{"compound": "BiCrO3", "space_group": "R-3c", "method": "rVV10+U", "remark": "not the ground state", "hole mass (harmonic mean over directions) [m_e]": 2.470, "largest spin moment on one atom [μB]": 2.718, "expt.": "BiCrO3 (C2/c): ordered moment = 2.55 μB (for Cr, by neutron diffraction)"}
{"compound": "Mg2Zn3SSe4", "space_group": "R3m", "method": "TASK", "hole mass (harmonic mean over directions) [m_e]": 0.519}
{"compound": "Li2ThBr2I4", "space_group": "C2/m", "method": "PBEsol", "remark": "doubtful", "hole mass (harmonic mean over directions) [m_e]": 1.406}
{"compound": "MgCd2Zn3O6", "space_group": "P3m1", "method": "r2SCAN", "hole mass (harmonic mean over directions) [m_e]": 0.581}
{"compound": "Cd4SSeTe2", "space_group": "Amm2", "method": "r2SCAN", "hole mass (harmonic mean over directions) [m_e]": 0.231, "highest zone-centre vibration of the computed cell [cm⁻¹]": 241.4}
{"compound": "CsSiS3", "space_group": "P-1", "method": "PBEsol", "remark": "doubtful", "hole mass (harmonic mean over directions) [m_e]": 1.469}
{"compound": "Ca6Se3TeS2", "space_group": "C2/m", "method": "PBEsol", "hole mass (harmonic mean over directions) [m_e]": 0.411, "shear modulus (Hill average) [GPa]": 34.52, "Young's modulus (Hill average) [GPa]": 84.78, "highest zone-centre vibration of the computed cell [cm⁻¹]": 259.9, "energy of mixing from Ca2SeTe and Ca2SeS in the R-3m structure [meV/atom]": 19.04, "Poisson's ratio (Hill average)": 0.228}
{"compound": "LaSeO3F", "space_group": "P-1", "method": "r2SCAN", "hole mass (harmonic mean over directions) [m_e]": 2.217}
{"compound": "Mg2Cd3SeS4", "space_group": "Cm", "method": "r2SCAN", "hole mass (harmonic mean over directions) [m_e]": 0.521, "shear modulus (Hill average) [GPa]": 18.00, "Young's modulus (Hill average) [GPa]": 48.93, "highest zone-centre vibration of the computed cell [cm⁻¹]": 348.2, "energy of mixing from Mg2Cd3Se5 and Mg2Cd3S5 in the Cm structure [meV/atom]": 10.03, "Poisson's ratio (Hill average)": 0.359}
{"compound": "Ba2Bi2O2Se3", "space_group": "C2/m", "method": "r2SCAN+D3(BJ)", "remark": "doubtful", "hole mass (harmonic mean over directions) [m_e]": 0.641}
{"compound": "CsCdAs", "space_group": "C2/m", "method": "PBEsol", "remark": "doubtful", "hole mass (harmonic mean over directions) [m_e]": 0.328}
{"compound": "BaRa2PbF8", "space_group": "P4/mmm", "method": "r2SCAN", "hole mass (harmonic mean over directions) [m_e]": 4.176, "highest zone-centre vibration of the computed cell [cm⁻¹]": 316.8, "energy of mixing from BaRa3F8 and BaPb3F8 in the Pm-3m structure [meV/atom]": 9.832}
{"compound": "RbCuS", "space_group": "Cmcm", "method": "LDA+U", "hole mass (harmonic mean over directions) [m_e]": 1.324}
{"compound": "AlPS3", "space_group": "C2/m", "method": "r2SCAN+D3(BJ)", "hole mass (harmonic mean over directions) [m_e]": 1.333, "highest zone-centre vibration of the computed cell [cm⁻¹]": 524.8}
{"compound": "InAl4P2Sb3", "space_group": "R3m", "method": "MGGAC", "hole mass (harmonic mean over directions) [m_e]": 0.291}
{"compound": "BaAg2SiS3Se", "space_group": "P1", "method": "optB88-vdW", "hole mass (harmonic mean over directions) [m_e]": 0.449}
{"compound": "Na2HgS2", "space_group": "I4/mmm", "method": "N12", "remark": "doubtful", "hole mass (harmonic mean over directions) [m_e]": 1.264}
{"compound": "RbLiPdF6", "space_group": "P312", "method": "HSE06", "remark": "doubtful", "hole mass (harmonic mean over directions) [m_e]": 6.495}
{"compound": "Cu2CoSiS4", "space_group": "Pc", "method": "HSE12s", "remark": "not the ground state; doubtful", "hole mass (harmonic mean over directions) [m_e]": 0.730}
{"compound": "Ga2AlPAs2", "space_group": "I-4m2", "method": "PBEsol", "hole mass (harmonic mean over directions) [m_e]": 0.171}
{"compound": "Te2As2S", "space_group": "R-3m", "method": "LDA", "remark": "doubtful", "hole mass (harmonic mean over directions) [m_e]": 0.232}
{"compound": "BaTa2O6 (barium metatantalate)", "space_group": "C2/m", "method": "PBEsol", "hole mass (harmonic mean over directions) [m_e]": 1.256, "shear modulus (Hill average) [GPa]": 44.34, "Young's modulus (Hill average) [GPa]": 114.8, "Poisson's ratio (Hill average)": 0.294, "longitudinal speed of sound in a polycrystal [km/s]": 4.631}
{"compound": "ordered Al0.5Ga1.5Te3", "space_group": "P1", "method": "rSCAN", "hole mass (harmonic mean over directions) [m_e]": 0.399}
{"compound": "Zn2GeSiN4", "space_group": "Pm", "method": "SG4", "remark": "doubtful", "hole mass (harmonic mean over directions) [m_e]": 1.144}
{"compound": "CsAuTe2Se", "space_group": "C2/c", "method": "EV93", "hole mass (harmonic mean over directions) [m_e]": 0.850}
{"compound": "NaLaAuAs", "space_group": "F-43m", "method": "PBEsol", "remark": "doubtful: the gap is so narrow that the bands may be inverted", "hole mass (harmonic mean over directions) [m_e]": 0.622}
{"compound": "CsKH2S2", "space_group": "Pm", "method": "PBEsol", "remark": "doubtful", "hole mass (harmonic mean over directions) [m_e]": 0.934}
{"compound": "Ca6HfSe5S3", "space_group": "Fmm2", "method": "r2SCAN", "hole mass (harmonic mean over directions) [m_e]": 0.569, "highest zone-centre vibration of the computed cell [cm⁻¹]": 282.3, "energy of mixing from Ca6HfS8 and Ca6HfSe8 in the Fm-3m structure [meV/atom]": 9.459}
{"compound": "LaInF6", "space_group": "Fm-3m", "method": "WC", "hole mass (harmonic mean over directions) [m_e]": 1.403, "shear modulus (Hill average) [GPa]": 26.02, "Young's modulus (Hill average) [GPa]": 69.92, "elastic constant C11 [GPa]": 188.2, "elastic constant C12 [GPa]": 17.60}
{"compound": "LaLu3S4F4", "space_group": "Imm2", "method": "r2SCAN+D4", "hole mass (harmonic mean over directions) [m_e]": 0.564}
{"compound": "Sc2BiSbO8", "space_group": "Immm", "method": "TASK", "hole mass (harmonic mean over directions) [m_e]": 1.689}
{"compound": "Y2SH4", "space_group": "R-3m", "method": "LDA", "hole mass (harmonic mean over directions) [m_e]": 0.075, "shear modulus (Hill average) [GPa]": 69.37, "Young's modulus (Hill average) [GPa]": 168.9, "elastic constant C11 [GPa]": 219.8, "elastic constant C12 [GPa]": 56.66}